DFT results

[r2SCAN] Ni3Ge [I4/mmm] (remark: the magnetic order is undecided): largest atomic moment = 0.32 μB, magnetisation = 0.18 T, size of the spin polarisation at Fermi level = 61 %, lead of parallel spins over the best other order = 3 meV per magnetic atom
[r2SCAN+rVV10] Ru2RbO4F3 [Cm]: largest atomic moment = 1.13 μB, magnetisation = 0.00 T, lead of parallel spins over the best other order = -225 meV per magnetic atom
[r2SCAN] Cs4Ni3AlO8 [P-4]: net magnetic moment = 0.00 μB/atom
[r2SCAN] MgSO4 [I41/amd]: density = 3.27 g/cm³, cohesive energy = 4.72 eV/atom; vs expt.: MgSO4 (orthorhombic): density 2.93 g/cm³; MgSO4 (phase not stated): cohesive energy 4.668 eV per atom (from formation enthalpy)
[r2SCAN] CsCl-type FeV: net magnetic moment = 0.41 μB/atom; vs expt.: saturation moment per atom 0.49 μB (CuZn type, 0 K, ordered state)
[r2SCAN+U] Na5Co7F24 [P-1]: largest atomic moment = 3.12 μB, magnetisation = 0.15 T, lead of parallel spins over the best other order = -86 meV per magnetic atom
[r2SCAN] InKS2 [P41212]: density = 3.19 g/cm³, energy above competing phases = 42 meV/atom, cohesive energy = 3.40 eV/atom
[HSEsol] Rb2LiAs7 [R3]: volume = 32.4 Å³/atom
[r2SCAN] Na2TaNbO6 [R3]: density = 5.39 g/cm³, energy above competing phases = 16 meV/atom, cohesive energy = 6.16 eV/atom
[PBE] FeCuNaF6 [C2/c]: largest atomic moment = 3.71 μB, magnetisation = 0.41 T, lead of parallel spins over the best other order = 26 meV per magnetic atom
[r2SCAN] NiCoFe2 [Fm-3m]: lead of parallel spins over the best other order = 166 meV per magnetic atom
[r2SCAN] ScAgCs2I6 [Fm-3m]: volume = 41.7 Å³/atom
[PBE] TbPd5In4 [C2/m]: bulk modulus = 109 GPa
[HSE06] MnLiCl3 [R3c]: narrowing of the HSE06 gap on aligning the spins = 0.68 eV, HSE06 gap with parallel spins = 4.89 eV
[r2SCANh] CaSiP2 [I-42d]: volume = 21.6 Å³/atom
[evGW0 from PBE] rock-salt CaS [Fm-3m]: least direct gap by evGW0 = 5.44 eV; vs expt.: smallest direct gap 5.34 eV